{"compound": "rhombohedral GdNaSe2", "space_group": "R-3m", "method": "optPBE-vdW", "remark": "doubtful: it includes the strain energy of another functional's geometry", "formation energy [eV/atom]": -1.77}
{"compound": "Heusler AlCo2Ta", "expt.": "a = 5.931 Å (powder, X-ray diffraction)", "method": "PBEsol", "lattice parameter a [Å]": 5.889}